DFT results

HSE06 gives Ca2Ni3O8 (C2/m) a calculated band gap of 2.48 eV.

HSEsol predicts that CsErHgSe3 (Cmcm) has an electronic permittivity of 5.50, a lowest optical vibration at Γ of 33 cm⁻¹ and a highest vibration at Γ, with the longitudinal shift of 211 cm⁻¹.

PBEsol predicts that Y4Ga2O9 (No. 14) (compare: mixture) has a volume in PBEsol of 13.84 Å³ per atom and a formation energy in PBEsol of -3.077 eV per atom.

r2SCAN+rVV10 predicts that NaSbS2 (No. 12) has a density of 3.79 g/cm³, an energy above competing phases of 22 meV/atom and a cohesive energy of 3.31 eV/atom. Experimentally, NaSbS2 (β, NaCl type, high-temperature modification, Fm-3m) has a density of 3.54 g/cm³ (directly measured, not X-ray density).

r2SCAN gives Cu2CdGeSe2S2(110) (No. 31) a surface energy of 0.29 J/m2.

Boltzmann equation in r2SCAN+rVV10, with Cu's mass set to 27 gives chalcopyrite CuAlSe2 (temperature: 300, mass of: Cu, mass: 27.0) a share of the lattice thermal conductivity that is tunnelling between modes at 300 K by the Boltzmann equation in r2SCAN, with one element's mass changed of 0.76 %, a share of the heat-carrying phonons' scattering that is by four-phonon collisions at 300 K by the Boltzmann equation in r2SCAN, with one element's mass changed of 20.8 %, a free path beyond which half of the heat is carried at 300 K by the Boltzmann equation in r2SCAN, with one element's mass changed of 320.3 nm, a lattice thermal conductivity along a at 300 K by the Boltzmann equation in r2SCAN, with one element's mass changed of 15.46 W/(m K), a lattice thermal conductivity along b at 300 K by the Boltzmann equation in r2SCAN, with one element's mass changed of 15.46 W/(m K) and a lattice thermal conductivity along c at 300 K by the Boltzmann equation in r2SCAN, with one element's mass changed of 15.92 W/(m K).

r2SCAN predicts that TbS (No. 221) has a volume of 19.8 Å³/atom. In the lab, TbS (Fm-3m) shows a volume of 20.98 Å³/atom (diffraction).

HSE06 gives zircon-type TiSiO4 a calculated least direct gap of 4.52 eV, a density of 4.04 g/cm³ and an energy above competing phases of 162 meV/atom.

HSE06 gives karrooite (MgTi2O5) (Cmcm) a calculated least direct gap of 4.58 eV, a density of 3.68 g/cm³ and an energy above competing phases of -9 meV/atom. In the lab, MgTi2O5 (Cmcm) shows a band gap of 3.4 eV (pseudobrookite) and a density of 3.58 g/cm³.

r2SCAN predicts that MgAgGa (No. 71) has a formation energy of -0.12 eV/atom.

a learned potential, harmonic, on a structure that the potential relaxed and DFT didn't predicts that ZnCN2 (No. 166) has a lowest optical phonon at Γ (negative if imaginary) by a learned potential of 183 cm⁻¹, a highest phonon at Γ without the LO shift by a learned potential of 2058 cm⁻¹, a lowest phonon among the waves that double the cell (negative if imaginary) by a learned potential of 37 cm⁻¹, a most imaginary phonon (negative, or 0 if there is none) by a learned potential of 0 cm⁻¹, a top of the phonon spectrum by a learned potential of 2321 cm⁻¹ and a mean phonon frequency by a learned potential of 546 cm⁻¹.

r2SCAN with independent particles and HSE06's gap, where absorption reaches 1 per μm predicts that CdGaSbTe (No. 160) (gap: HSE06, wavelength: 589, thickness: 500) has a photon energy at which absorption reaches 1 per μm of 0.65 eV.